Computed values

NbWS2Se2 (space group P-6m2), at p = 1 GPa
functional: PBE+D3(BJ)
N(E) within ~0.2 eV of EF: 0.478 states/eV per atom

PbMgSSe (space group R3m)
functional: RPBE
V/N: 30.0 A^3/atom

L10 iron palladium, spin-unpolarized
functional: GGA-PBE
remark: doubtful: it includes the strain energy of another functional's geometry
energy relative to the ferromagnetically initialized state: 860.2 meV per Fe atom

Ti5NiBSi2 (space group Amm2), +2% biaxial strain in (001), no Poisson relaxation
functional: DFT-LDA
calculated band gap: 0.00 eV

Ti6GaAl5 (space group C2/m)
functional: GGA-PBEsol
length of lattice vector a: 7.902 Å
b lattice parameter: 8.036 Å
c-axis lattice parameter: 6.237 Å
ρ: 4.347 g/cm3
mean nearest-neighbour distance: 2.787 Å
interaxial angle β in the conventional cell: 108.4 degrees

copper metavanadate (space group P-1), under biaxial strain of -1.5% in the (010) plane
functional: GGA-PBEsol
largest V–ligand distance in the first coordination shell: 2.011 Å

Zr3SnS8, sheet
functional: optB86b-vdW
remark: doubtful: the gap is so narrow that the bands may be crossed or inverted
calculated lowest direct band-gap energy E_dir: 0.027 eV

lithium bismuthate (space group C2/c)
functional: GGA-PBE
electron band mass: 0.38 m_e

Na2TlBC2 (space group P-6m2)
functional: GGA-PBEsol
remark: doubtful
mean nearest-neighbour distance: 2.249 Å
length of lattice vector a: 3.465 Å
average Tl-site bond length (3 nearest neighbors): 2.000 Å

InAl4P3As2 (space group R3m), +2.4% biaxial strain in (0001), no Poisson relaxation
functional: r²SCAN
calculated band gap: 1.82 eV

Pb7GeO8 (space group Cm), on the lattice of Sn7GeO8
functional: rev-vdW-DF2
remark: doubtful
directional harmonic mean hole mass ⟨1/mh*⟩⁻¹: 3.701 m_e

RbNaO (rubidium sodium oxide) (space group P4/nmm)
functional: revPBE+D3(BJ)
V/N: 22.6 A^3/atom

ScAlN2 (scandium aluminum nitride) (space group R-3m)
functional: GGA-PBEsol
remark: doubtful: it includes the strain energy of another functional's geometry
formation energy from the elements: -1.66 eV/atom

ZrTi3O8 (zirconium titanium oxide) (space group Immm), +2% biaxial strain in (001), no Poisson relaxation
functional: GFN1-xTB (tight binding)
remark: doubtful
electron band mass: 1.64 m_e

Li4GaBSb2 (space group R-3m), at p = 3 GPa
functional: PET-MAD-S 1.6 (machine-learned potential)
V/N: 16.1 A^3/atom

Pb5Ge7 (lead germanide) (space group C2)
functional: GGA-PBEsol
formation energy from the elements: 0.20 eV/atom

sodium chromite (space group R-3m)
functional: GGA-PBE
magnetic moment: 0.74 μB per atom

LiNbO2 (space group P63/mmc), +3% biaxial strain in the (0001) plane
functional: GGA-PBEsol
V/N: 9.9 A^3/atom
experimental value: unstrained LiNbO2 (P63/mmc): volume = 9.66 Å³/atom (diffraction)

Pt2Pd2GeSi3 (space group Pm), under uniaxial strain of -3.6% in the [100] direction, other dimensions fixed
functional: r²SCAN
N(E) within ~0.2 eV of EF: 0.247 states/eV per atom
E_strained − E_unstrained: 18.26 meV/atom
tension-positive uniaxial stress: -11.26 GPa

Al6P5As (space group P3m1)
functional: HSE06@PBE
calculated lowest direct band-gap energy E_dir: 3.022 eV

Al5C3N (space group P63/mmc), uniaxially strained by -1% along [0001]
functional: GGA-PBEsol
remark: without LO-TO splitting
highest Γ-point phonon frequency: 853 cm^-1
experimental value: unstrained Al5C3N (P63mc): highest zone-centre phonon = 855 cm⁻¹ (powder, Raman backscattering)

Ba2SnTiO6 (space group P4/mmm), at 6 GPa
functional: HSE
calculated lowest direct band-gap energy E_dir: 3.497 eV

rock-salt tin monophosphide
functional: r²SCAN
N(E) within ~0.2 eV of EF: 0.304 states/eV per atom
mean Fermi velocity ⟨vF⟩: 14.35 10⁵ m/s

monoclinic Sr2CaWO6
functional: PBE0@PBE
calculated band gap: 5.69 eV
experimental value: optical gap = 3.6 eV (at room temperature, from the onset of optical absorption)